- NiO5PbSr2 in Cmc21, orthorhombic: r2SCAN+U electric field gradient V_zz at Pb -20.0 ×10²¹ V/m², lead electric field gradient (EFG) asymmetry parameter 0.86, electric field gradient V_zz at Ni 5.51 ×10²¹ V/m², nickel electric field gradient (EFG) asymmetry parameter 0.44, absolute value of the nuclear quadrupole coupling constant of nickel 21.6 MHz, position of the highest-frequency peak in the nickel NQR spectrum 11.1 MHz
- Ba2IrPd3Sn4 in P-4m2, tetragonal: r²SCAN reflectivity at 450 nm 40 %, reflectivity at 550 nm 58 %, reflectivity at 633 nm 60 %, reflectivity at 650 nm 61 %
- Sr2Pt6BP in R-3m: r²SCAN DOS(E_F) (with SOC) 0.31 per eV per atom
- Ga4IrRuY2 in Amm2, orthorhombic: r²SCAN mean imaginary dielectric constant ε₂ due to interband transitions at wavelengths of 800 to 2500 nm 34
- Fe4HfPd in F-43m, cubic: r²SCAN nearest-neighbour Fe–Fe distance 2.43 Å, Fe–Pd nearest-neighbor distance 2.86 Å, Hf–Fe nearest-neighbor distance 2.86 Å
- Y4Cu2Ga5 in P2/m: r²SCAN occupation n_4d per Y atom 2.1, mean energy of the filled yttrium 4d states measured from the Fermi level -2.21 eV, occupation n_3d per Cu atom 9.7, mean energy of the filled copper 3d states measured from the Fermi level -3.44 eV, occupation n_4s per Ga atom 1.2, mean energy of the filled gallium 4s states measured from the Fermi level -6.26 eV
- CuKPuS3 in Cmcm, orthorhombic: r²SCAN occupation n_3p per K atom 6.0, normalized first moment of the occupied K 3p projected density of states about the VBM -13.77 eV, occupation n_3d per Cu atom 9.6, normalized first moment of the occupied Cu 3d projected density of states about the VBM -2.20 eV, occupation n_6d per Pu atom 2.5, occupation n_5f per Pu atom 5.1
- Cs2PuO2Cl4 in C2/m: r2SCAN+rVV10 modulus of rigidity 7.5 GPa, Young's modulus E 19.7 GPa, Poisson ratio (ν) 0.32, crystal density 4.47 g/cm^3, bulk modulus (K) 17.5 GPa, elastic anisotropy index Aᵁ 0.67
- BiY6Zn2 in Immm, orthorhombic: r²SCAN spectral extent of optical hyperbolicity 0.00 eV, mean imaginary dielectric constant ε₂ due to interband transitions at wavelengths of 800 to 2500 nm 37
- In3Pt2SnSr2 in Cm, monoclinic: r²SCAN resistivity–mean free path product along the worst axis 24.3 ×10⁻¹⁶ Ω m²
- CrFe2O5 in C2/c, monoclinic: r2SCAN+U effective mass of electrons at an angle of 5° to [101] 12 m0, effective mass of electrons at an angle of 17° to [10−1] 33 m0
- BS3Tl in P21/c, monoclinic: r2SCAN shifted to the HSE06 gap zero-frequency electronic refractive index 2.43, clamped-ion dielectric permittivity ε(∞) 5.89, index of refraction at 589 nm 2.57, long-wavelength Δn 0.179, birefringence at 589 nm 0.191, V-number 11
- As4La3Ni4 in Immm, orthorhombic: r²SCAN density of electronic states at ε_F 0.44 per eV per atom
- Cl3NPr2 in Ibam, orthorhombic: r²SCAN (remark: elastically unstable) elastic stiffness C11 76.4 GPa, elastic stiffness C12 34.8 GPa, elastic stiffness C13 19.0 GPa, elastic stiffness C22 90.1 GPa, elastic stiffness C23 32.6 GPa, elastic stiffness C33 106 GPa
- C22H32N12O10Zn in P-1, triclinic: r2SCAN+SOC magnitude of the valence-band spin splitting 0.00 meV, spin-splitting parameter α of the valence band 0.00 eV Å, spin splitting of the conduction band 0.00 meV, k-linear conduction-band spin-splitting coefficient 0.00 eV Å
- Ag3Bi2K3 in R-3m, rhombohedral: r2SCAN+rVV10 mean atoms-in-molecules (AIM) charge on K 0.75 e, mean atoms-in-molecules (AIM) charge on Ag -0.23 e, mean atoms-in-molecules (AIM) charge on Bi -0.78 e
- GePtRh2 in Cmcm, orthorhombic: r²SCAN unsigned on-site spin magnetic moment (Rh, w/ SOC) 0.29 μB, unsigned on-site spin magnetic moment (Pt, w/ SOC) 0.16 μB, net μ_spin (SOC) 0.72 μB per formula unit
- IrInGa in P-62m: r²SCAN average Bader volume of Ir 22.2 Å³, average Bader volume of In 16.2 Å³, average Bader volume of Ga 13.3 Å³
- BaO4Sc2 in Cmcm, orthorhombic: r²SCAN slope of E_g versus pressure -5.0 meV/GPa, calculated dE_g/d ln V 0.72 eV, calculated dE_g^dir/d ln V 0.58 eV, bulk modulus (K) 144 GPa
- Ga4PdRh2Y in R-3m, rhombohedral: r²SCAN mean atoms-in-molecules (AIM) charge on Y 1.67 e, mean atoms-in-molecules (AIM) charge on Rh -0.90 e, mean atoms-in-molecules (AIM) charge on Pd -0.52 e, mean atoms-in-molecules (AIM) charge on Ga 0.17 e
- alluaudite-type AgAs3H2Mn3O12: r2SCAN+U volume per atom 11.9 Å³/atom [measured: volume 11.84 Å³/atom (diffraction)]
- Na4Pu3HfS8 in R-3m: r²SCAN DOS(E_F) (with SOC) 0.75 per eV per atom
- C5H9N3S in P-1: HSE calculated band gap 3.50 eV
- Bi3Ni in P21/m, monoclinic: r2SCAN+rVV10 bare Drude plasma energy 5.21 eV, minimum unscreened ħω_p over polarizations 3.59 eV, lowest plasmon energy 15.04 eV, −ε′/ε″ (633 nm) 0.24, solar absorptance at zero transmittance 34 %, daylight transmittance of a 10 nm film 18 %
- Tb4HfAl15 in R-3m: r²SCAN nearest-neighbour Al–Al distance 2.75 Å, Tb–Al nearest-neighbor distance 2.94 Å, Hf–Al nearest-neighbor distance 2.97 Å
- Cl5In2V in Imm2, orthorhombic: r2SCAN+U+rVV10 shifted to the HSE06 gap zero-frequency electronic refractive index 1.97, clamped-ion dielectric permittivity ε(∞) 3.88, index of refraction at 589 nm 2.05, long-wavelength Δn 0.027, birefringence at 589 nm 0.036, direct absorption onset at α = 1 μm⁻¹ 2.43 eV
- Cu5Ga4 in P-1, triclinic: r²SCAN occupation n_3d per Cu atom 9.7, mean energy of the filled copper 3d states measured from the Fermi level -3.70 eV, occupation n_4s per Ga atom 1.2, mean energy of the filled gallium 4s states measured from the Fermi level -7.09 eV, occupation n_4p per Ga atom 2.6, mean energy of the filled gallium 4p states measured from the Fermi level -4.53 eV
- Rb2CrBr2Cl2 in Cmce: r2SCAN+U+rVV10 shifted to the HSE06 gap refractive index n_a at 589 nm 1.75, index of refraction along b at a wavelength of 589 nm 1.99, n_c(589 nm) 1.99
- Ta14NbRu in Cmmm: r²SCAN reflectivity at 450 nm 50 %, reflectivity at 550 nm 51 %, reflectivity at 633 nm 54 %, reflectivity at 650 nm 56 %
- CuLi2O2 in Immm, orthorhombic: r2SCAN+SOC Cu orbital moment for magnetization along the a axis 0.021 μB, m_L(Cu) with spins along the c direction 0.021 μB
- ZrPt2Ag in I4/mmm: r²SCAN DOS(E_F) (with SOC) 0.37 per eV per atom
- AcAl3Zn in I4mm, tetragonal: r²SCAN wavelength at the reflectance minimum 740 nm, dip reflectance 57 %